Calculated properties

At the HSE level, a (101) slab of HfTi2Al4 in I4/mmm (16.6 Å thick film) shows an electronic density of states near the Fermi level (within about 0.2 eV) of 0.555 states/eV per atom.
At the HSE12s level, a Ni atom occupying a Nb lattice site in NbS in P3m1 (sublattice concentration 1/18) shows an electronic density of states near the Fermi level (within about 0.4 eV) of 0.453 states/eV per atom.
Measurements on bulk Ba2V2O7 (P-1) find a band gap of 3.09 eV (powder, UV-visible absorption edge). According to HSE, a (110) slab of Ba2V2O7 in C2/m (6.2 Å thick film) has a calculated smallest valence-to-conduction band gap at the same k-point of 4.959 eV.
According to r²SCAN, the (100) surface of SrPtAl2Si in I4mm (8.4 Å film) has a calculated energy band gap of 0.00 eV.
According to GGA-PBEsol, KLaYMnO5 in Imm2 has an electronic density of states near the Fermi level (within about 0.4 eV) of 0.186 states/eV per atom, a degree of spin polarisation around EF of 85.18 % and a max. atomic spin moment ms of 3.301 Bohr magnetons.
At the HSE level, SrCaNI in R-3m shows an a of 3.896 Å, a length of lattice vector c of 45.24 Å, a ρ of 4.500 g/cm3, a nearest-neighbor distance averaged over all atoms of 2.767 Å and a minimum atomic pair distance r_min of 2.539 Å.
At the r²SCAN level, a (10-10) film of TaAu5 (about 13 Å thick ({11-20} on the underlying hexagonal axes), with Cu for the outermost Au) shows a workfunction of 4.84 eV.
According to SevenNet-l3i5 (machine-learned potential), Cr substituting for Si in Si2CN4 in Pc (1 in 8) has a ΔE_sub of 2.89 eV.
According to r²SCAN, Ba3Rh3Cu2IrSn6 in F222 has an electronic density of states near the Fermi level (within about 0.4 eV) of 0.571 states/eV per atom.
At the PET-OMAD-S (machine-learned potential) level, Y2PtAs2 in P63mc shows a single-crystal elastic constant C44 of 51.62 GPa, a polycrystalline Poisson's ratio ν (Hill average) of 0.295, a longitudinal acoustic velocity (polycrystalline average) of 4.366 km s⁻¹, a S-wave velocity of the polycrystalline material of 2.355 km s⁻¹ and a Debye temperature from elastic constants of 281.5 K.
According to N12, a (100) slab of Zn3Se2Te in I-4m2 (6.1 Å thick film) has a CBM depth below vacuum of 3.44 eV.
At the GGA-PBEsol level, a Mg atom occupying a Mo lattice site in γ-MoC (sublattice concentration 1/18) shows an electronic density of states near the Fermi level (within about 0.4 eV) of 0.329 states/eV per atom.
According to LDA, a Zr atom occupying a Ca lattice site in SrCaSi4 in I-4m2 (sublattice concentration 1/5) has an electronic density of states near the Fermi level (within about 0.4 eV) of 0.310 states/eV per atom.
According to HSE, Sr2NiMoO6 in Fm-3m has a magnetic moment per atom of 0.20 μB/atom.
According to rev-vdW-DF2, a Cd atom occupying an In lattice site in Pt7In in Fm-3m (sublattice concentration 1/8) (remark: doubtful: it includes the strain energy of another functional's geometry) has a ΔE_sub of 0.39 eV.
According to r²SCAN, a neutral Ta antisite on the Hf site in HfTa5C6 in P-3m1 (48-atom supercell, referenced to the pure elements) has an E_form of 0.92 eV.